{"formula": "Lu2ScAlO6", "sg": "R-3, no. 148", "case": "R-3 order with 64% unlike pairs", "xc": "DFT (PBEsol)", "E_f [eV/atom]": -3.40}
{"formula": "In2O3", "sg": "Pnma", "xc": "MACE-MPA-0 (machine-learned potential)", "ΔE (vs. Pbcn phase) [meV/atom]": 172.2}
{"formula": "LuTl3", "sg": "Pm-3m, no. 221", "case": "on the lattice of LaTl3", "xc": "DFT (PBE)", "calculated band gap E_g [eV]": 0.00}
{"formula": "MnFeNi", "sg": "I4mm, no. 107", "case": "+1.5% biaxial strain in the (001) plane", "xc": "MEAM (force field)", "average volume per atom [Å3/atom]": 11.9}
{"formula": "Ni2Cu3Al3", "sg": "P-6m2, no. 187", "xc": "MACE-MPA-0 (machine-learned potential)", "polycrystalline shear modulus in the Voigt-Reuss-Hill approximation [GPa]": 53.62, "E_Hill [GPa]": 141.3, "single-crystal elastic constant C11 [GPa]": 211.1, "single-crystal elastic constant C12 [GPa]": 117.0, "single-crystal elastic constant C13 [GPa]": 60.01, "single-crystal elastic constant C33 [GPa]": 269.4}
{"formula": "GaInO3", "sg": "R32, no. 155", "case": "+0.75% uniaxial strain along [0001]", "xc": "MACE-MPA-0+D3(BJ) (machine-learned potential)", "average volume per atom [Å3/atom]": 11.4, "lab value": "unstrained GaInO3 (P63/mmc): volume = 11.42 Å³/atom (diffraction)"}
{"formula": "NbMoSSe3", "sg": "P3m1, no. 156", "xc": "DFT-LDA", "remark": "doubtful: it includes the strain energy of another functional's geometry", "E_f [eV/atom]": -0.87}
{"formula": "CuPt-ordered In2AsSb", "case": "-0.5% biaxial strain in the (10-10) plane", "xc": "DFT (PBEsol)", "c lattice constant [Å]": 21.77, "density [g cm⁻³]": 5.667, "nearest-neighbor distance averaged over all atoms [Å]": 2.680, "shortest In–X distance (X in the first shell) [Å]": 2.630, "distance from indium to the furthest atom in its first coordination sphere [Å]": 2.814, "strain perpendicular to the (10-10) plane [%]": 0.406}
{"formula": "SnGe3Si12", "sg": "Cm, no. 8", "case": "+2.4% biaxial strain in the (100) plane", "xc": "HSE06@PBE", "remark": "doubtful: the step to a band edge, which was taken from another method's bands, may not hold here", "calculated smallest direct gap [eV]": 0.964}
{"formula": "Ti3AlC2", "sg": "P63/mmc", "case": "-1% biaxial strain in the (0001) plane", "xc": "DFT (r2SCAN)", "unit-cell edge length a [Å]": 3.041, "c lattice constant [Å]": 18.72, "density [g cm⁻³]": 4.309, "nearest-neighbor distance averaged over all atoms [Å]": 2.223, "shortest Al–X distance (X in the first shell) [Å]": 2.889, "distance from aluminum to the furthest atom in its first coordination sphere [Å]": 3.041, "lab value": "unstrained Ti3AlC2 (312 MAX phase, P63/mmc): density = 4.2 g/cm³; unstrained Ti3AlC2 (MAX phase, P63/mmc): a = 3.07, c = 18.57 Å"}
{"formula": "AlBNP", "sg": "P3m1", "xc": "PBE+SOC", "average volume per atom [Å3/atom]": 11.6}
{"formula": "BaPb2Zr3O9", "sg": "Amm2, no. 38", "xc": "HSE06@PBE", "calculated band gap E_g [eV]": 4.51}
{"formula": "RuCo3NiSi10", "sg": "Cm", "case": "-1% uniaxial strain along [010]", "xc": "DFT (r2SCAN)", "average volume per atom [Å3/atom]": 13.0}
{"formula": "CuPt-ordered Ga2PAs", "sg": "R3m", "xc": "GFN1-xTB (tight binding)", "lowest zone-center optical phonon frequency (negative if imaginary) [1/cm]": 58.91}
{"formula": "GaSbSe2Te", "sg": "R3m, no. 160", "xc": "PBE+D3(BJ)", "remark": "without LO-TO splitting", "highest phonon wavenumber at q = 0 (without LO–TO splitting) [1/cm]": 205}
{"formula": "CsAgF2", "sg": "R-3m, no. 166", "xc": "PBEsol+U", "average volume per atom [Å3/atom]": 19.0}
{"formula": "auricupride (AuCu3)", "case": "+1.5% shear strain between [110] and [001]", "xc": "DFT (PBE)", "density of electronic states g(E) within roughly 0.2 eV on either side of the Fermi level [states/eV per atom]": 0.283, "⟨v_F⟩ [10⁵ m/s]": 8.350, "strain energy per atom [meV/atom]": 0.681, "σ_shear [GPa]": 1.154}
{"formula": "ZnGa2SiO6", "sg": "I4/m, no. 87", "case": "on the lattice of ZnIn2SiO6", "xc": "DFT-LDA", "remark": "doubtful: the gap is so narrow that the bands may be crossed or inverted", "calculated smallest direct gap [eV]": 0.518}
{"formula": "Sr2HfTiO6", "sg": "P4/mmm, no. 123", "case": "at 6 GPa", "xc": "mBJ", "remark": "doubtful", "effective mass of electrons [m0]": 0.90}
{"formula": "Li2TaSbO6", "sg": "R3, no. 146", "case": "-1% biaxial strain in the (0001) plane", "xc": "DFT-LDA", "strain energy per atom [meV/atom]": 1.907, "mean in-plane stress σ_∥ (positive = tensile) [GPa]": -2.631}
{"formula": "PbRu2SnO6", "sg": "P4/mmm, no. 123", "xc": "DFT (PBE)", "density of electronic states g(E) within roughly 0.2 eV on either side of the Fermi level [states/eV per atom]": 0.958}
{"formula": "Cd5SSe4", "sg": "I-4m2, no. 119", "xc": "PET-OMAD-S (machine-learned potential)", "E_f [eV/atom]": -0.58}
{"formula": "V2GeO4F2", "sg": "Pnma, no. 62", "case": "+2% biaxial strain in the (100) plane, other dimensions held", "xc": "hybrid DFT (HSE06)", "net magnetic moment μ [Bohr magnetons per atom]": 0.44}
{"formula": "KScSTe", "sg": "R3m", "xc": "MACE-MPA-0+D3(BJ) (machine-learned potential)", "average volume per atom [Å3/atom]": 26.5}